DFT results

Formula & Space group & Case & Theory & Calculated band gap [eV] & experiment \\
\hline
alpha-cristobalite GeO$_2$(001) slab & - & slab thickness = 5.5 Å & DFT-PBE & 2.14 & bulk GeO2 (rutile, P42/mnm): band gap 4.68 eV (10 K, optical absorption) \\
Ba2SrPbF4Cl2I2 & Pm & - & HSE03 & 4.71 & - \\
Pb$_4$CdTe$_5$(110) slab & I4/m & slab thickness = 14.2 Å & DFT-HSE06 & 1.23 & - \\
RuFe2Ni & P4/mmm & (110) surface, 8.4 Å film & DFT-r2SCAN & 0.00 & - \\
MoSSe & Pm & 2D form, 1 monolayer & DFT (LDA) & 1.77 & MoSSe (P3m1): optical gap 1.78 eV (film, 1 layer, 0 K, photoluminescence of the neutral exciton) \\
Y$_4$P$_2$Se$_3$ & P$\bar{4}$3m & - & DFT-PBEsol & 0.27 & - \\
InSe & R3m & 2D form, 2L & DFT-PBE & 1.09 & InSe (layered, R3m): optical gap 1.73 eV (few layers, 3 layers, 8 K, photoluminescence) \\
Ga2AsCl & Pmn21 & - & HSE06@PBE & 1.47 & - \\